ordered In0.5Al0.5N in P3m1 was studied in PBEsol, where its unit-cell edge length a equals 3.304 Å, its unit-cell edge length c equals 5.442 Å, its D_calc equals 5.481 g/cc, its average nearest-neighbour interatomic distance equals 1.953 Å and its separation of the closest pair of atoms equals 1.867 Å.
Within GLLB-SC, a two-dimensional crystal of 4H-SnS2 in P63mc (3L) is found to have a theoretical band gap of 2.53 eV. In experiments on bulk SnS2 (4-layer polytype, P63mc), the band gap is 2.22 eV (optical absorption).
Within r²SCAN+rVV10, Cr substituting for W in WMoTe4 in Cm (1 in 6) is found to have a total magnetization of the cell of 0.000 μ_B and a highest spin magnetic moment among all atomic sites of 2.406 μ_B.
A neutral vacant Te site (Va_Te) (site 1 of 3) in ordered MoS0.5Te1.5 in P3m1 (24 atoms per supercell, pure elements as reference) was studied in PBEsol (remark: doubtful: it includes the strain energy of another functional's geometry), where its energy of formation equals 2.85 eV.
3R-MoSSe in R3m was studied in MACE-MPA-0+D3(BJ) (machine-learned potential), where its ΔE_f equals -0.84 eV/atom.
MgCrO4 in Cmcm was studied in PBEsol, where its unit-cell edge length a equals 5.474 Å, its unit-cell parameter b equals 8.330 Å and its unit-cell edge length c equals 6.361 Å. In experiments on it, a = 5.497, b = 8.368, c = 6.147 Å (diffraction, on the paper's own axes).
Within r2SCAN, the (1 0 0) surface plane of YTaO4 in P21 (t_film = 10.2 Å) is found to have an E_vac − E_VBM of 7.02 eV.
A neutral H interstitial (H_i) in NbSe2 in P63/mmc (supercell of 24 atoms, under niobium-rich conditions) was studied in revTPSS (remark: doubtful: it includes the strain energy of another functional's geometry), where its energy of formation equals -0.57 eV.
Within r2SCAN, a neutral vacant Pt site (Va_Pt) in Fe9CoPt2 in P2/m (24-atom supercell) is found to have an electronic DOS in a window of about ±0.4 eV centered on the Fermi energy of 0.504 states/eV per atom, a spin polarization around the Fermi energy of -47.87 %, a total magnetization of the cell of 56.55 μ_B and a highest spin magnetic moment among all atomic sites of 3.129 μ_B.
Within vdW-DF-cx, TaZrS4 in P2/m is found to have a ΔE_f of -1.50 eV/atom.
The (11-20) surface plane of InBAs2 in R3m (t_film = 3.8 Å) was studied in LDA, where its E_vac − E_CBM equals 4.38 eV.
Cd at the Cu position (Cd_Cu) in Cu2TlTe2 in I4/mmm (1 out of 10) was studied in LDA (remark: doubtful: it includes the strain energy of another functional's geometry), where its energy of substitution equals 0.06 eV.
A two-dimensional crystal of YInSSe2 in R3m (1 monolayer) was studied in HSE06@PBE, where its theoretical band gap equals 2.35 eV.
A neutral vacant Zr site (Va_Zr) in ZrTe5 in Cmcm (36-atom supercell) was studied in rev-vdW-DF2, where its theoretical highest occupied to lowest unoccupied eigenvalue gap equals 0.000 eV.
Within PBE, Nb3Al8 in C2/m is found to have a unit-cell edge length a of 9.525 Å, a unit-cell parameter b of 3.830 Å and a unit-cell edge length c of 10.04 Å.
P at the S position (P_S) (site 3 of 4) in NbW3S8 in Pmm2 (1 out of 16) was studied in LDA (remark: doubtful), where its electronic DOS in a window of about ±0.4 eV centered on the Fermi energy equals 0.331 states/eV per atom.
A two-dimensional crystal of TiSn2Se6 in C2/m (1 monolayer) was studied in PBE, where its theoretical band gap equals 0.00 eV.
Within PBE, the (1 1 0) surface plane of FePt2Hg in P4/mmm (t_film = 6.1 Å) is found to have an electron work function of 4.85 eV.
Within r2SCAN, the (1 0 0) surface plane of PdNiGe in Pmn21 (t_film = 5.9 Å) is found to have an electronic DOS in a window of about ±0.2 eV centered on the Fermi energy of 0.587 states/eV per atom.
A neutral Al-on-As antisite (Al_As) in Ga2Al2N3As in P3m1 (32 atoms per supercell, pure elements as reference) was studied in PET-MAD-S 1.6 (machine-learned potential), where its energy of formation equals 0.55 eV.
Within PET-OMat-S (machine-learned potential), a neutral vacant Nb site (Va_Nb) in ordered NaTa0.5Nb0.5O3 in R3 (40 atoms per supercell, pure elements as reference) is found to have an energy of formation of 16.01 eV.
Within LDA, Heusler Ni2MnIn is found to have a V/N of 12.9 Å3/atom. As measured, it has a volume of 14.01 Å³/atom (diffraction).
Within r2SCAN, the (1 0 0) surface plane of β-Ga2O3 (t_film = 11.9 Å) is found to have an E_vac − E_VBM of 7.32 eV.
Within LDA, a sheet of HfNI in R-3m (2 layers) is found to have an E_vac − E_CBM of 4.33 eV.